Simulation summary

Crystal & Space group & Case & Method & Result & measured \\
\hline
YSc$_{2}$N$_{3}$ & P4/mmm & - & LDA & mean atomic volume 12.0 Å3/atom & - \\
Sr$_{2}$BN$_{2}$I & R-3m & - & GLLB-SC & conduction-band effective mass 0.43 m₀ & - \\
Ga$_{2}$AlN$_{3}$ & Immm & -1% uniaxial strain along [100] & PBEsol & static dielectric constant κ 35.8 & - \\
CrTeO6 & Pmn21 & - & LAK & computed band gap 0.00 eV & - \\
PdNiGe2 & Pmn21 & - & LDA & a 3.487 angstrom; lattice parameter b 5.483 angstrom; lattice constant c 5.922 angstrom; theoretical density 9.104 g cm⁻³; ⟨d$_{NN}$⟩ 2.381 angstrom & - \\
Cr$_{2}$CN & P4/mmm & at 8 GPa & LDA & magnetic moment 0.45 Bohr magnetons per atom & - \\
LaMnPd & Imma & on the lattice of LaMnCo & PBE & electronic DOS in a window of about ±0.2 eV centered on the Fermi energy 0.920 states/eV per atom; spin polarization ratio near the Fermi energy -43.48 %; maximum site-projected spin moment 2.856 μ_B & - \\
CoFeGa$_{4}$O$_{8}$ & F-43m & at 9 GPa & PBEsol & maximum site-projected spin moment 3.188 μ_B & - \\
PbVO$_{3}$ & P4mm & - & PBEsol & electronic DOS in a window of about ±0.2 eV centered on the Fermi energy 0.353 states/eV per atom; spin polarization ratio near the Fermi energy 99.96 %; maximum site-projected spin moment 0.672 μ_B & - \\
cubic Laves phase TiCo$_{2}$ & - & - & PET-OMat-S (machine-learned potential) & mean atomic volume 12.2 Å3/atom & volume = 12.55 Å³/atom (diffraction) \\
Ca$_{2}$LuNi$_{3}$O$_{7}$ & Pmmm & - & r2SCAN & maximum site-projected spin moment 1.380 μ_B & - \\
Pt$_{3}$TeSe$_{5}$ & Cm & +1.6% biaxial strain in the (010) plane, other dimensions held & PBE+D3(BJ) & electronic DOS in a window of about ±0.2 eV centered on the Fermi energy 0.284 states/eV per atom; energy difference ΔE with respect to the unstrained lattice 5.145 meV atom⁻¹; average of the two in-plane principal stresses (tension taken as positive) 2.422 GPa & - \\
Hf2TiSnO8 & Immm & +1.5% uniaxial strain along [010], other dimensions held & PBEsol & conduction-band effective mass 0.70 m₀ & - \\
CuCoPtNi & Pmmm & +1.5% biaxial strain in the (100) plane, other dimensions held & PBEsol & computed band gap 0.00 eV & - \\
Mo$_{4}$S$_{3}$Se$_{3}$Te$_{2}$ & Pm & - & LDA & computed band gap 0.51 eV & - \\
Co$_{4}$GeSi$_{3}$ & R3 & +1.5% shear strain between [0001] and [11-20] & PBEsol & ⟨d$_{NN}$⟩ 2.307 angstrom; min. Co–1NN distance 2.289 angstrom; maximum distance from Co to its first-shell neighbors 2.777 angstrom & - \\